Computed values

When ordered In0.5Ga0.5Se in #187 is calculated with PBE+D3(BJ), the calculated largest energy gap near the Fermi level is 0.410 eV and the calculated HOMO-LUMO gap is 0.410 eV.
We ran PBE0 on a neutral O interstitial defect in NaMgF3 in #62 (40-atom host supercell) and found that its calculated largest energy gap near the Fermi level is 7.234 eV and its calculated HOMO-LUMO gap is 7.234 eV.
When InGa3Al2N6 in #6 is calculated with r2SCAN, the calculated largest energy gap near the Fermi level is 1.887 eV and the calculated HOMO-LUMO gap is 1.887 eV.
We ran r2SCAN0 on a substitutional As impurity at the S site in KYS2 in #166 (dopant: As, 7.14%) (remark: doubtful) and found that its calculated largest energy gap near the Fermi level is 2.042 eV. Experimentally, KYS2 (R-3m) has a band gap of 4.01 eV (doped, band edge in photoluminescence excitation).
We ran HSE06 on a neutral vacant O site (next to 1 Al, 1 Sc and 2 Y) in Y2ScAlO6 in #146 (40-atom host supercell) and found that its calculated largest energy gap near the Fermi level is 3.456 eV and its calculated HOMO-LUMO gap is 2.466 eV.
We ran HSE06@PBE on Ag2ZnSiO4 in #7 and found that its calculated largest energy gap near the Fermi level is 2.154 eV and its calculated HOMO-LUMO gap is 2.154 eV.
When a neutral vacant S site (next to 6 Mg) in ordered Mg0.75Cd0.25S in #221 (32-atom host supercell) is calculated with PBE, the calculated largest energy gap near the Fermi level is 0.311 eV and the calculated HOMO-LUMO gap is 0.000 eV.
When a substitutional Ge impurity at the Si site in alpha-quartz SiO2 in #152 (1 out of 9) is calculated with LAK, the calculated largest energy gap near the Fermi level is 5.739 eV and the calculated HOMO-LUMO gap is 5.739 eV. Experiment gives undoped SiO2 (quartz, P3121) a band gap of 9.0 eV (approximate).
We ran PBE on Cu3AsS4 in Pmn21 and found that its calculated largest energy gap near the Fermi level is 1.070 eV and its calculated HOMO-LUMO gap is 0.000 eV. When it is measured, the band gap is 1.24 eV.
We ran HSE06 on a substitutional As impurity at the Si site (next to 4 Si) in ordered Si0.75Sn0.25 in #115 (+1.6% (001) epitaxial strain, dopant fraction 1/24) and found that its calculated largest energy gap near the Fermi level is 0.543 eV and its calculated HOMO-LUMO gap is 0.000 eV.
We ran HSEsol on a neutral vacant Te site in a sheet of Sb2SeTe2 (35-atom host supercell) and found that its calculated largest energy gap near the Fermi level is 0.683 eV and its calculated HOMO-LUMO gap is 0.683 eV.
When a substitutional As impurity at the S site (site 1 of 2) in Ge6S2SeTe3 in #1 (1 out of 4) is calculated with PBE, the calculated largest energy gap near the Fermi level is 0.318 eV and the calculated HOMO-LUMO gap is 0.000 eV.
We ran PBEsol on calcite-type CoCO3 (remark: not the ground state; doubtful) and found that its calculated largest energy gap near the Fermi level is 0.833 eV.
When a neutral vacant Te site (site 2 of 2) in Ge7SeTe6 in #146 (28-atom host supercell) is calculated with AM05 (remark: doubtful: a label or description may not fit the structure that was computed), the calculated largest energy gap near the Fermi level is 0.219 eV and the calculated HOMO-LUMO gap is 0.000 eV.
We ran HSE06 on RbNiCl3 in P63/mmc and found that its calculated largest energy gap near the Fermi level is 3.991 eV, its calculated HOMO-LUMO gap is 3.991 eV and its largest on-site spin moment is 1.625 μB. Experiment gives it an ordered moment of 1.6 μB (for Ni, extrapolated to 0 K).
When a substitutional As impurity at the Ge site (site 8 of 8) in ordered Sn0.0625Si0.4375Ge0.5 in #1 (1 out of 16) is calculated with GFN1-xTB (tight binding), the calculated largest energy gap near the Fermi level is 0.334 eV and the calculated HOMO-LUMO gap is 0.000 eV.
When a neutral Al vacancy in Ga2AlPAs2 in P3m1 (24-atom cell) is calculated with LDA, the calculated largest energy gap near the Fermi level is 0.519 eV and the calculated HOMO-LUMO gap is 0.000 eV.
We ran r2SCANh on a neutral vacant O site in cuprite-type Ag2O in #224 (48-atom host supercell) and found that its calculated largest energy gap near the Fermi level is 1.550 eV and its calculated HOMO-LUMO gap is 1.550 eV. As measured, undoped Ag2O (Pn-3m) has a band gap of 1.4 eV (direct, approximate).
We ran HSE06 on a sheet of ordered Sb2S0.5Se2.5 and found that its calculated largest energy gap near the Fermi level is 0.912 eV and its calculated HOMO-LUMO gap is 0.912 eV.
When a neutral Te-on-Cd antisite defect in CdTe (32-atom host supercell) is calculated with HSE06, the calculated largest energy gap near the Fermi level is 1.506 eV and the calculated HOMO-LUMO gap is 1.506 eV. As measured, undoped CdTe (cubic, F-43m) has a band gap of 1.45 eV.
We ran LDA on a substitutional Bi impurity at the Sr site in SrAgSF in #129 (1 out of 8) and found that its calculated largest energy gap near the Fermi level is 1.349 eV and its calculated HOMO-LUMO gap is 0.000 eV.
We ran HSE06@PBE on CaS in R-3m (under +1.2% of biaxial strain in the (111) plane) and found that its calculated largest energy gap near the Fermi level is 3.566 eV and its calculated HOMO-LUMO gap is 3.566 eV. As measured, unstrained CaS (Fm-3m) has a band gap of 4.5 eV.
We ran PBEsol on CsKMnH6 in #216 and found that its calculated largest energy gap near the Fermi level is 2.341 eV and its calculated HOMO-LUMO gap is 2.341 eV.
When AgBiAsI in #160 is calculated with PBE, the calculated largest energy gap near the Fermi level is 0.304 eV.